Computed values

crystal & experiment & method & G$_{iso}$ [GPa] & tensile modulus (isotropic) [GPa] & isotropic Poisson's ratio & elastic modulus C$_{11}$ [GPa] & elastic modulus C$_{12}$ [GPa] & elastic modulus C$_{13}$ [GPa] \\
\hline
Ta$_{2}$AlC MAX phase & shear modulus = 121 GPa (polycrystal, experiment), Young's modulus = 292 GPa (211 MAX phase), Poisson's ratio = 0.2 (211 MAX phase) & r2SCAN+rVV10 & 131 & 326 & 0.243 & 364 & 137 & 137 \\